formula & symmetry & case & functional & remark & result & lab value \\
\hline
AlInSb2 & P3m1, no. 156 & (11-20) surface plane, 6.7 Å thick layer & HSE06@PBE & - & calculated E_g^dir 1.474 eV & - \\
arsenic telluride & C2/m, no. 12 & neutral tellurium vacancy defect (VTe) (site 1 of 3), supercell of 30 atoms, under arsenic-rich conditions & PBE+D3(BJ) & - & formation energy 1.7 eV & - \\
B1 cesium iodide & - & - & r²SCAN+D4 & - & calculated E_g^dir 4.452 eV & CsI (Pm-3m): optical gap = 5.88 eV (9 K, three-photon spectroscopy) \\
Cd2S3Te3Zn4 & Cm, no. 8 & - & r2SCAN meta-GGA & - & unit-cell parameter a 13.85 Å; b 4.182 Å; cell length c 11.81 Å & - \\
NbRu2Ti & P4/mmm, no. 123 & gold substitutional on ruthenium (AuRu), 1/16 substitution & r2SCAN meta-GGA & - & ΔE_sub 1.3 eV & - \\
Sn4Ge3 & C2/m & (001) surface, 18.4 Å film & GGA-PBEsol & - & average nearest-neighbor distance ⟨d_NN⟩ 2.845 Å; film thickness measured between the outermost atomic centers 15.97 Å; minimum atomic pair distance r_min 2.703 Å & - \\
NbP3Ta2 & Amm2, no. 38 & (010) surface plane, 9.9 Å thick layer & r2SCAN meta-GGA & - & calculated band gap 0.0 eV & - \\
silicon & - & (001) surface plane, 14.9-Å-thick slab passivated with hydrogen & HSE06@PBE & - & calculated band gap 1.6 eV & bulk Si (diamond cubic, Fd-3m): band gap = 1.1 eV \\
LaNi2P2 & I4/mmm, no. 139 & neutral nickel vacancy defect (VNi), relative to the pure elements, supercell of 25 atoms & MACE-MPA-0 (machine-learned potential) & - & formation energy 0.8 eV & - \\
NbSSe & - & Ta substituting for Nb in a sheet, under +1% of biaxial strain in its plane, 25% Ta & GGA-PBE & doubtful & work function φ 5.7 eV & - \\
Ag2Br3Li & Cmmm, no. 65 & - & GGA-PBE & - & average ε_∞ 5.256; mean long-wavelength refractive index 2.293 & - \\
Cd2Hg3SeTe4 & Cm, no. 8 & - & r2SCAN meta-GGA & - & mean separation ⟨d⟩ between cadmium and its 4 closest neighbors 2.802 Å & - \\
MgZnO2 & R-3m & neutral Zn vacancy, under -1.5% of biaxial strain in the (0001) plane ({111} on the underlying cubic axes), 28-atom cell & DFT-LDA & - & net spin magnetization integrated over the cell 1.907 Bohr magnetons; highest spin moment of any atom 0.156 Bohr magnetons & - \\
As2OSr4 & I4/mmm, no. 139 & - & GGA-PBE & - & enthalpy of formation -1.6 eV atom⁻¹ & - \\
Al2As3Ga & Immm, no. 71 & - & SevenNet-l3i5 (machine-learned potential) & - & bulk modulus B_0 77 GPa & - \\
CoFeNi2 & P4/mmm, no. 123 & - & EAM (force field) & - & Hill shear modulus 63.56 GPa; isotropic Young's modulus in the Voigt–Reuss–Hill (VRH) scheme 168.4 GPa; highest zone-center phonon frequency of the computed cell 310.8 1/cm; Ni3Fe–Co3Fe mixing energy (Pm-3m endmembers as reference) 0.562 meV atom⁻¹; ν_VRH 0.325; longitudinal sound velocity v_l (polycrystalline) 5.326 km s⁻¹ & - \\
gallium phosphide & - & arsenic substitutional on phosphorus (AsP), 1/16 substitution & GGA-PBE & - & ΔE_sub 0.2 eV & - \\
Pb5S3Te2 & R-3m, no. 166 & - & MACE-MPA-0 (machine-learned potential) & without LO-TO splitting & highest Γ-point phonon frequency 237 1/cm & - \\
α-gallium oxide & - & - & GGA-PBEsol & - & average volume per atom 10 Å3/atom & Ga2O3 (C2/m): volume = 10.44 Å³/atom (273 K, diffraction) \\
Ga3In3Se5Te & Cm, no. 8 & 2D form, thickness 1 layer & r²SCAN+D3(BJ) & - & cleavage energy E_cl 0.3 J/m^2 & - \\
AgCu3I4 & P-43m, no. 215 & - & GFN1-xTB (tight binding) & - & average volume per atom 31 Å3/atom & - \\
rock-salt SrO & Fm-3m & (110) surface, 9.0 Å film & GGA-PBEsol & - & electron affinity (EA) 1.4 eV & SrO (Fm-3m): electron affinity = 1 eV \\
Al6PdZn & Pmmm, no. 47 & gold substitutional on palladium (AuPd), x_Au = 25% & GGA-PBEsol & - & unit-cell parameter a 2.854 Å; b 5.667 Å; cell length c 7.684 Å; ⟨d⟩ from the doped site to its 12 NNs 2.774 Å; change in cell volume per atom 0.795 % & - \\
scheelite-type lead tungstate & - & - & GGA-PBEsol & - & m_h* (harmonic average over directions) 1.395 m₀ & - \\